Simulation summary

As measured, Na2Fe2OSe2 (I4/mmm) has a = 4.107, c = 14.641 Å (300 K, powder X-ray diffraction). We ran DFT (PBEsol) on Na2Fe2OSe2 [I4/mmm, tetragonal] and found that its cell parameter a is 4.004 Å and its c-axis lattice parameter is 14.69 Å.